DFT results

Crystal & Symmetry & Case & Method & Remark & Result & measured \\
\hline
ThP2O7 & P1 & - & DFT (r2SCAN) & - & average volume per atom 17.2 Å^3/atom & - \\
Sc2Ta3N7 & C2/m & - & DFT (r2SCAN) & - & average volume per atom 14.8 Å^3/atom & - \\
TlBi4V5W4O32 & P1 & - & r2SCAN+rVV10 & - & ΔH$_{f}$ -2.15 eV/atom & - \\
Ca$_{3}$In$_{2}$N$_{3}$ & I4/mmm, No. 139 & (110) face & DFT (r2SCAN) & - & surface energy γ 0.54 J/m2 & - \\
β′-molybdic oxide & - & (10$\bar{1}$) face & DFT (r2SCAN) & - & surface energy γ 0.62 J/m2 & - \\
zinc selenite (ZnSeO$_{3}$) & Pnma, No. 62 & - & DFT (r2SCAN) & - & incompressibility 94 GPa & - \\
Mg$_{4}$ON$_{2}$ & R3m, No. 160 & (0001) face & r2SCAN+rVV10 & may be polar & surface energy γ 1.58 J/m2 & - \\
Ag$_{2}$SiTe$_{3}$ & Cmc2$_{1}$, No. 36 & - & hybrid DFT (HSE06) & - & computed electronic band gap 1.30 eV & - \\
ZnH(OH) & P3m1, No. 156 & - & r2SCANh & - & computed E$_{g}$ (direct) 5.01 eV; theoretical density 3.42 g/cc; E$_{hull}$ (compound itself excluded from the hull) 85 meV atom⁻¹ & - \\
LiCu$_{3}$Zr$_{2}$O$_{6}$ & P6$_{3}$/mcm, No. 193 & (11$\bar{2}$2) face & DFT (r2SCAN) & - & surface energy γ 1.04 J/m2 & - \\
Ta3CuC2S2 & R-3m & - & DFT (r2SCAN) & - & theoretical density 11.05 g/cc; cohesive energy E$_{c}$ 6.82 eV/atom; density of states at the Fermi level 0.187 per eV per atom & - \\
CoVO4 & C2/m & - & r2SCAN+U & - & theoretical density 4.54 g/cc; E$_{hull}$ (compound itself excluded from the hull) 38 meV atom⁻¹ & - \\
Tl(SO$_{4}$)F & C2/c, No. 15 & - & hybrid DFT (HSE06) & - & computed electronic band gap 3.61 eV & - \\
KAlSi & P4/nmm & (001) surface & DFT (r2SCAN) & - & vacuum work function 1.46 eV & - \\
RbBaHf$_{6}$N$_{9}$ & P312, No. 149 & temperature: 1000, phases: crystal & DFT (r2SCAN) & - & V$_{cryst}$ (AIMD, 1000 K) 15.34 Å^3/atom & - \\
Lu$_{5}$Ge$_{3}$ & P6$_{3}$/mcm, No. 193 & - & DFT (r2SCAN) & - & ΔH$_{f}$ -0.87 eV/atom & formation enthalpy = -745 kJ/mol (give or take 0.023, at 298 K) \\